Benchmark for AlB2-type DyGa2

### Lattice constant a
| source | value | notes |
|---|---|---|
| lab | 4.201 Å | AlB2 type, X-ray diffraction |
| lab | 4.199 Å | diffraction |
| PBE | 4.254 Å | calculated |

### Lattice constant c
| source | value | notes |
|---|---|---|
| lab | 4.066 Å | AlB2 type, X-ray diffraction |
| lab | 4.066 Å | diffraction |
| PBE | 4.178 Å | calculated |

### Volume
| source | value | notes |
|---|---|---|
| lab | 20.70 Å³/atom | diffraction |
| SevenNet-0 (machine-learned potential) | 21.06 Å³/atom | calculated |
| r²SCAN | 20.6 Å³/atom | calculated |
| PBE | 21.82 Å³/atom | calculated |